compound	symmetry	system	theory	volume [Å³ per atom]	measured
orthorhombic BaSnRu2O6	Imm2	-	PBE	12.9	-
orthorhombic B4N3Sb	Imm2	-	PBE+D3(BJ)	13.4	-
SrHfCu2Sb4	P4mm	at 6 GPa	PW91	21.7	-
InGa3Al2P6	Pm	+0.5% uniaxial strain along [010]	PBE	21.7	-
Li8PbO6	R-3	-	PBE	9.5	volume 9.24 Å³/atom (diffraction)
orthorhombic ordered In0.4Ga0.4Al0.2N	C222	-	GFN1-xTB (tight binding)	14.4	-
Ni2AgCuSn4	P2/m	-	PBEsol	18.4	-
Sn	Ia-3	+1% uniaxial strain along [001]	PET-MAD-S 1.6 (machine-learned potential)	32.4	unstrained Sn (I41/amd): volume 27.05 Å³/atom (diffraction)
Rb2BrI	P4/mmm	-	PET-OMAD-S (machine-learned potential)	44.7	-
wurtzite cadmium selenide	-	+1.6% (11-20) biaxial strain	r2SCAN	29.3	unstrained CdSe (P63mc): volume 28.05 Å³/atom (diffraction)
tetragonal PbSnO2	P4mm	-	PBE+D3(BJ)	18.7	-
CuAu-I ordered In0.5Ga0.5As	-	-	PET-OMAD-S (machine-learned potential)	25.4	-
hexagonal AlCu	P-6m2	+1% [1-100] uniaxial strain	PBEsol	13.4	unstrained AlCu (C2/m): volume 14.03 Å³/atom (diffraction)
α-tungsten(VI) oxide	P4/nmm	-	rev-vdW-DF2	14.1	volume 13.83 Å³/atom (diffraction)
YInSi2O7	C2	-	PBEsol	12.5	-
monoclinic LiMnSi2O6	C2/c	-	PBE+U	10.9	-
schiavinatoite (BNbO4)	-	-	PET-MAD-S 1.6 (machine-learned potential)	8.9	volume 8.81 Å³/atom (diffraction)
LaLuAl2O6	R32	-1.2% biaxial strain in the (0001) plane	PET-MAD-S 1.6 (machine-learned potential)	10.2	-
rhombohedral Cs2In2Br3F3	R3m	+3.6% (0001) biaxial strain	PET-OMat-S (machine-learned potential)	31.8	-
orthorhombic copper germanium selenide	-	-1% (001) biaxial strain	r2SCAN	21.4	unstrained Cu2GeSe3 (Cc): volume 21.48 Å³/atom (293 K, diffraction)
cubic Hf6Co7Al16	Fm-3m	-	PBE	14.8	-
Pb2HfSnO6	P4/mmm	at 5 GPa	MACE-MPA-0 (machine-learned potential)	13.7	-
MoSSe	P-3m1	-	LDA	18.5	-
monoclinic ordered In0.75Al0.25N	C2/m	-1% [001] uniaxial strain	GFN1-xTB (tight binding)	13.2	-
cubic titanium phosphide	Fm-3m	starting from the halite prototype	MACE-MPA-0 (machine-learned potential)	15.0	-
rhombohedral ordered PbZr0.5Ti0.5O3	R3m	-	MACE-MPA-0 (machine-learned potential)	14.1	-
cubic dititanium carbide	-	-1% (001) biaxial strain	GFN1-xTB (tight binding)	12.6	-
Ta3W4Ag	Pm	at 5 GPa	EAM (force field)	16.6	-
LaAgZn	P-6m2	-	PBE	23.9	-
GaAl4Sb5	Imm2	+1.5% biaxial strain in the (100) plane	PBEsol	29.8	-
trigonal ordered W0.375Mo0.625N	P3m1	+2.4% [0001] uniaxial strain	PBEsol	10.0	-
tetragonal ordered BaZr0.5Ti0.5O3	P4/mmm	8 GPa	PBEsol	13.1	-